First-principles data

MoSSe (space group P3m1) | PET-OMAD-S+D3(BJ) (machine-learned potential) | atomic volume: 17 Å3/atom
InGaAlP3 (space group Cm), +0.75% biaxial strain in the (100) plane | GFN1-xTB (tight binding) | atomic volume: 23 Å3/atom
GdLaH6 (space group R-3m) | PET-OMat-S (machine-learned potential) | atomic volume: 10 Å3/atom
WSnO5 (space group Pmn21), +0.8% uniaxial deformation along [001] | PBE | atomic volume: 15 Å3/atom
HfF2I2 (space group Cmmm), -0.8% uniaxial deformation along [100] | SevenNet-l3i5+D3(BJ) (machine-learned potential) | atomic volume: 31 Å3/atom
HfZrS4 (space group P-4m2) | PBE | atomic volume: 21 Å3/atom
AgLi5O2S (space group P4/mmm), +0.75% uniaxial deformation along [100] | MACE-MPA-0 (machine-learned potential) | atomic volume: 14 Å3/atom
TiZrSr2O6 (space group I4/m) | rigid-ion Morse (force field) | atomic volume: 13 Å3/atom
BaTiO3 (space group Amm2), -0.5% biaxial strain in the (001) plane | PBE | atomic volume: 13 Å3/atom; vs lab value: unstrained BaTiO3 (Amm2): volume 12.87 Å³/atom (diffraction)
CsOs2O6 (space group Fd-3m), +1.5% biaxial strain in the (001) plane | PBEsol | atomic volume: 15 Å3/atom
ordered Cd0.5Zn0.5Te (space group P-4m2) | r2SCAN | atomic volume: 32 Å3/atom
MgAuTa2 (space group Pmmm) | MACE-MPA-0 (machine-learned potential) | atomic volume: 18 Å3/atom
ordered Zr0.5Ti0.5O2 (space group I-4m2), +2.4% uniaxial deformation along [110] | rigid-ion Morse (force field) | atomic volume: 13 Å3/atom
PbCsClBr2 (space group P4/mmm), -3% uniaxial deformation along [100] | LDA | atomic volume: 37 Å3/atom
CaB2SnO6 (space group R-3), at 3 GPa | LDA | atomic volume: 10 Å3/atom; vs lab value: CaB2SnO6 (R-3) at ambient pressure: volume 10.96 Å³/atom (diffraction)
SnGe2SeTe2 (space group P3m1), biaxial ε_∥ = -1.5%, (0001) plane | PET-OMAD-S (machine-learned potential) | atomic volume: 26 Å3/atom
Ta2HfC3 (space group P-3m1), biaxial ε_∥ = -1.2%, (0001) plane | SevenNet-0 (machine-learned potential) | atomic volume: 12 Å3/atom
β-Ga2O3 (space group C2/m) | SevenNet-l3i5 (machine-learned potential) | atomic volume: 11 Å3/atom; vs lab value: volume 10.44 Å³/atom (273 K, diffraction)
SnMn3N (space group R-3m), biaxial ε_∥ = +2.4%, (0001) plane | MACE-MPA-0 (machine-learned potential) | atomic volume: 13 Å3/atom
PtMn3 (space group Pm-3m) | r2SCAN+rVV10 (remark: not the ground state; doubtful) | atomic volume: 15 Å3/atom
PdO2 (space group I41/amd), -1% uniaxial deformation along [001] | CHGNet 0.3.0 (machine-learned potential) | atomic volume: 13 Å3/atom
Fe2BiAsO6 (space group R3), +3% biaxial strain in the (0001) plane | PET-OMat-S (machine-learned potential) | atomic volume: 14 Å3/atom
GeSi2O6 (space group C2), +0.75% uniaxial strain along [001] | PBE | atomic volume: 14 Å3/atom
BAlN2 (space group P3m1) | LDA | atomic volume: 8 Å3/atom
hexagonal VB2 | vdW-DF-cx | atomic volume: 8 Å3/atom; vs lab value: volume 7.82 Å³/atom (diffraction)
Zn2MgO3 (space group P3m1), biaxial ε_∥ = +0.75%, (10-10) plane | rigid-ion Morse (force field) | atomic volume: 12 Å3/atom
AlPO4 (space group I-4), biaxial ε_∥ = -1%, (001) plane | PBEsol | atomic volume: 15 Å3/atom; vs lab value: unstrained AlPO4 (I-4): volume 12.94 Å³/atom (diffraction)
ordered W0.5Mo0.5B2 (space group R-3m), biaxial ε_∥ = +1.5%, (10-10) plane | PET-OMAD-S (machine-learned potential) | atomic volume: 9 Å3/atom
HfGeZr2O8 (space group I-42m) | PBE | atomic volume: 11 Å3/atom
TiZr2HfSe8 (space group P2/m), biaxial ε_∥ = -1%, (100) plane | rev-vdW-DF2 | atomic volume: 24 Å3/atom
AlTaTiC (space group P-3m1) | PBEsol | atomic volume: 14 Å3/atom
CuCo (space group Pmm2), biaxial ε_∥ = -0.75%, (001) plane | MEAM (force field) | atomic volume: 12 Å3/atom